{"compound": "trigonal MgZnSe2", "space_group": "P3m1", "method": "HSE06@PBE", "calculated energy band gap [eV]": 2.5}
{"compound": "In2Al3Sb2As3", "space_group": "R3m", "method": "optB86b-vdW", "calculated energy band gap [eV]": 0.0}
{"compound": "HfSn3S8", "space_group": "R-3m", "system": "+1.5% biaxial strain in the (0001) plane", "method": "DFT (r2SCAN)", "calculated energy band gap [eV]": 1.1}
{"compound": "FePt2", "space_group": "P-3m1", "method": "DFT-PBE", "calculated energy band gap [eV]": 0.0}
{"compound": "tetragonal ZrTiO4", "space_group": "P-4m2", "expt.": "ZrTiO4 (alloy, Pbcn): band gap = 3.65 eV (diffuse reflectance at room temperature)", "method": "GW (G0W0@PBEsol)", "calculated energy band gap [eV]": 4.0}
{"compound": "trigonal TiSiC2", "space_group": "P3m1", "method": "GW (G0W0@PBE)", "calculated energy band gap [eV]": 1.6}
{"compound": "Hf3N4", "space_group": "Fd-3m", "expt.": "Hf3N4 (cubic (c-Hf3N4), I-43d): band gap = 1.8 eV", "method": "DFT-PBEsol", "calculated energy band gap [eV]": 0.8}
{"compound": "CdGeNP", "space_group": "P3m1", "method": "LAK", "calculated energy band gap [eV]": 1.0}
{"compound": "rhombohedral BiAlO3", "space_group": "R3c", "system": "at 2.5 GPa, started as R3c", "method": "rVV10", "calculated energy band gap [eV]": 2.8}
{"compound": "rock-salt NaF", "space_group": "Fm-3m", "expt.": "band gap = 11.5 eV", "method": "GW (G0W0@PBE)", "calculated energy band gap [eV]": 10.6}
{"compound": "orthorhombic TiW", "space_group": "Cmmm", "system": "biaxially strained by +0.8% in the (010) plane", "method": "PBE+SOC", "calculated energy band gap [eV]": 0.0}
{"compound": "orthorhombic Cu3Ag3Sn2", "space_group": "Pmm2", "method": "PW91", "calculated energy band gap [eV]": 0.0}
{"compound": "Hf2TiSe4Te2", "space_group": "P3m1", "system": "+2.4% biaxial strain in the (0001) plane, other dimensions held", "method": "rev-vdW-DF2", "calculated energy band gap [eV]": 0.0}
{"compound": "BaVS3", "space_group": "P63/mmc", "method": "hybrid DFT (HSE06)", "calculated energy band gap [eV]": 0.0}
{"compound": "In3Ga2Sb5", "space_group": "Cm", "system": "+1.2% uniaxial strain along [100]", "method": "DFT (r2SCAN)", "calculated energy band gap [eV]": 0.0}
{"compound": "hexagonal Ru5Rh", "space_group": "P-6m2", "method": "DFT-PBEsol", "calculated energy band gap [eV]": 0.0}